DFT results

formula  symmetry  case  experiment  theory  remark  result
Cu3 Ni3 Rh1  Cm  -  -  PET-OMat-S (machine-learned potential)  -  volume 11.8 Å³/atom
PtNiAl2  Fm-3m  -  -  PBEsol+DMFT  -  largest lasting moment of a d shell in the paramagnet 0.067 μB; largest instantaneous moment of a d shell 0.931 μB; mass enhancement of the quasiparticles 1.139
Ta3Mo4Cr  P4/mmm  Co substituting for Cr, 1 in 4  -  SevenNet-l3i5 (machine-learned potential)  -  substitution energy -0.03 eV
Au1 Lu1 Si1(11-20) slab  P-6m2  4.3 Å film  -  BEEF-vdW  doubtful: it includes the strain energy of another functional's geometry  surface energy 1.30 J/m2
δ-tungsten mononitride  -  Ti incorporated on the W sublattice (Ti_{W}), 1 in 18  -  HSE06 hybrid DFT  -  substitution energy -4.77 eV
Au1 In1 Te2  Pccm  sheet, 4 layers  -  HSE06+D3  -  theoretical smallest direct gap 2.002 eV
Pb6 S7 Se1 Sn2  Pmmm  Cu incorporated on the Sn sublattice (Cu_{Sn}), 1 in 4  -  N12  doubtful  net spin moment of the cell 0.332 μB; largest spin moment on one atom 0.081 μB
Cu1 Nb2 Zn3(10-10) slab  P63/mmc  4.3 Å film  -  r2SCAN meta-GGA  -  density of states within about 0.2 eV of the Fermi level 0.621 states/eV per atom
Ti2RhSi2  C2/m  (001) surface, 7.9 Å film  -  DFT (PBEsol)  -  density of states within about 0.2 eV of the Fermi level 1.022 states/eV per atom
Cu1 Pd8  I4/mmm  -  -  DFT (PBEsol)  without LO-TO splitting  highest zone-center phonon frequency 213 cm-1
Ru4 Sc1 Ta2 V1  P4/mmm  -  -  HSE06 hybrid DFT  doubtful: it includes the strain energy of another functional's geometry  energy of mixing from ScV3Ru4 and ScTa3Ru4 in the P4/mmm structure -137.9 meV/atom
LiCuIn2Se4  I-42m  Sn substituting for In, 1 in 8  undoped LiCuIn2Se4 (alloy, I-42d): band gap 1.5 eV  HSE06 hybrid DFT  -  theoretical widest gap near the Fermi level 0.773 eV; theoretical gap between filled and empty levels 0.000 eV
K1 Na1 O6 Ta2  P4/mmm  -  -  HSE06 hybrid DFT  -  theoretical band gap 3.60 eV
Ca1 O4 Ru1  I41/amd  Os incorporated on the Ru sublattice (Os_{Ru}), 1 in 8  -  r2SCAN meta-GGA  doubtful: two programs disagree under PBEsol  substitution energy -0.30 eV
RbTlS  R3m  neutral H interstitial, 36-atom cell, from the pure elements  -  AM05  doubtful: it includes the strain energy of another functional's geometry  formation energy 1.31 eV
scandium(III) selenide(0 1 0) slab  P21/m  13.3 Å film  -  DFT-LDA  -  ionization energy 5.85 eV
Bi2 Ca1 In3(0 0 1) slab  C2/c  13.2 Å film  -  HISS  -  theoretical band gap 0.00 eV
Bi2 Ir1 Li1 O6  R3  -  -  SG4  -  density of states within about 0.4 eV of the Fermi level 0.468 states/eV per atom
Au2 Pd5 Zn2(1 0 0) slab  C2/m  11.2 Å film  -  DFT (PBEsol)  -  work function 4.85 eV
full-Heusler HfNi2Sn  Fm-3m  Nb substituting for Hf, 1 in 8  -  DFT (PBEsol)  -  density of states within about 0.4 eV of the Fermi level 0.512 states/eV per atom
Ge1 N8 Si3 Sn2  C2/m  Al incorporated on the Si sublattice (Al_{Si}) (6-fold site), 1 in 6  -  DFT (PBEsol)  -  substitution energy 0.29 eV
Cs1 Pb1 Se3  P-1  -  -  r2SCAN meta-GGA  -  density 4.952 g/cm³; mean distance to the nearest neighbour 2.775 Å; lattice constant a 7.327 Å; lattice constant b 7.745 Å; lattice constant c 8.329 Å; mean distance from Pb to its 5 nearest neighbours 3.041 Å
Cl1 Fe1 O2 Sr1  C2/m  neutral H interstitial (H_{i}), 30-atom cell, from the pure elements  -  r²SCAN+rVV10  not the ground state; doubtful: it includes the strain energy of another functional's geometry  formation energy 0.12 eV
Ag2 Ca1 Ge2  I4/mmm  neutral Ge-on-Ag antisite defect (Ge_{Ag}), 25-atom cell, from the pure elements  -  AM05  doubtful: it includes the strain energy of another functional's geometry  formation energy 0.20 eV
Br6 Cs1 In2 Y1  R3  Cl incorporated on the Br sublattice (Cl_{Br}) (site 1 of 2), 1 in 18  -  HSE06 hybrid DFT  doubtful: it includes the strain energy of another functional's geometry  substitution energy -0.34 eV
Cd1 Mg1 S1 Se1  P3m1  neutral Cd-site vacancy (V_{Cd}) (site 1 of 3), 48-atom cell  -  LAK  -  theoretical widest gap near the Fermi level 2.237 eV; theoretical gap between filled and empty levels 0.000 eV
silver aluminum sulfide  P3m1  Ti incorporated on the Ag sublattice (Ti_{Ag}), 1 in 9  -  r2SCAN meta-GGA  -  net spin moment of the cell 3 μB; largest spin moment on one atom 1.770 μB
Y5RuCu4  P4/mmm  (101) surface, 10.0 Å film  -  BEEF-vdW  doubtful: it includes the strain energy of another functional's geometry  surface energy 1.46 J/m2
Ba3SrPd2Ag6Ga8  Fmm2  -  -  r2SCAN meta-GGA  -  volume 22.6 Å³/atom
Bi1 La6 Se5  C2/m  -  -  HSE06 hybrid DFT  -  density of states within about 0.4 eV of the Fermi level 0.438 states/eV per atom
Cu1 K1 Mg1 S2  P2/c  neutral Mg-site vacancy (V_{Mg}), 40-atom cell, from the pure elements  -  MACE-MPA-0+D3(BJ) (machine-learned potential)  -  formation energy 3.05 eV
H6 K1 Rh1 Sr1(1 1 0) slab  F-43m  5.4 Å film  -  DFT-LDA  -  theoretical smallest direct gap 3.381 eV